How well do first-principles methods describe beta-Hg (I4/mmm)?

Lattice constant c: experiment: 2.825 Å (77 K, X-ray diffraction) | calculated: DFT-PBEsol 3.329 Å
Density: experiment: 14.77 g/cm³ (β, tetragonal, from X-ray lattice constants) | calculated: DFT-PBEsol 13.84 g/cm³; vdW-DF-cx 13.54 g/cm³
Band gap: experiment: 0 eV (β, a metal, no gap) | calculated: TPSS 0.00 eV; DFT-PBE 0.00 eV; DFT (LDA) 0.00 eV; revPBE 0.00 eV; LDA+SOC 0.00 eV; rev-vdW-DF2 0.00 eV; DFT-PBEsol 0.00 eV; vdW-DF-cx 0.00 eV
Lattice constant a: experiment: 3.995 Å (β, body-centred tetragonal); 3.991 Å (β, tetragonal, 72 K) | calculated: DFT-PBEsol 3.793 Å